How well do first-principles methods describe ErAu2 (I4/mmm)?

### Volume
| source | value | notes |
|---|---|---|
| RPBE | 21.41 Å³/atom | calculated |
| BLYP | 22.11 Å³/atom | calculated |
| HSE06 hybrid DFT | 20.31 Å³/atom | calculated |
| OFR2 | 19.79 Å³/atom | calculated |
| PBE0 | 20.32 Å³/atom | calculated |
| HSEsol | 19.63 Å³/atom | calculated |
| vdW-DF2 | 22.95 Å³/atom | calculated |
| DFT (PBEsol) | 19.67 Å³/atom | calculated |
| DFT (PBE) | 20.75 Å³/atom | calculated |
| optB86b-vdW | 20.14 Å³/atom | calculated |
| r2SCAN meta-GGA | 20.22 Å³/atom | calculated |
| PBE+D3 | 19.93 Å³/atom | calculated |
| HSE06+D3 | 19.23 Å³/atom | calculated |
| DFT-LDA | 19.07 Å³/atom | calculated |
| lab | 19.94 Å³/atom | diffraction |

### Lattice constant a
| source | value | notes |
|---|---|---|
| DFT-LDA | 3.611 Å | calculated |
| DFT (PBE) | 3.716 Å | calculated |
| DFT (PBEsol) | 3.648 Å | calculated |
| OFR2 | 3.658 Å | calculated |
| revPBE | 3.746 Å | calculated |
| r²SCAN0 | 3.671 Å | calculated |
| vdW-DF2 | 3.853 Å | calculated |
| r2SCAN meta-GGA | 3.686 Å | calculated |
| LAK | 3.76 Å | calculated |
| SCAN | 3.658 Å | calculated |
| rVV10 | 3.743 Å | calculated |
| HSE06 hybrid DFT | 3.688 Å | calculated |
| r²SCAN+D4 | 3.671 Å | calculated |
| PBE0 | 3.687 Å | calculated |
| lab | 3.665 Å | CaC2 type |

### Lattice constant c
| source | value | notes |
|---|---|---|
| r²SCANh | 8.925 Å | calculated |
| OFR2 | 8.872 Å | calculated |
| rev-vdW-DF2 | 8.945 Å | calculated |
| AM05 | 8.872 Å | calculated |
| BEEF-vdW | 9.115 Å | calculated |
| DFT (PBE) | 9.01 Å | calculated |
| revPBE | 9.07 Å | calculated |
| optB88-vdW | 8.992 Å | calculated |
| r2SCAN meta-GGA | 8.932 Å | calculated |
| DFT (PBEsol) | 8.867 Å | calculated |
| DFT-LDA | 8.775 Å | calculated |
| vdW-DF3-opt2 | 8.932 Å | calculated |
| HSEsol | 8.87 Å | calculated |
| PBE0 | 8.968 Å | calculated |
| lab | 8.932 Å | CaC2 type |
| lab | 8.92 Å | MoSi2 type |